- 9R-barium ruthenate in R3̄m, No. 166, uniaxial strain ε = -3.6% along [112̄0]: vdW-DF3-opt1 volume 13 Å³/atom; vs observed: unstrained BaRuO3 (R-3m): volume = 13.78 Å³/atom (diffraction)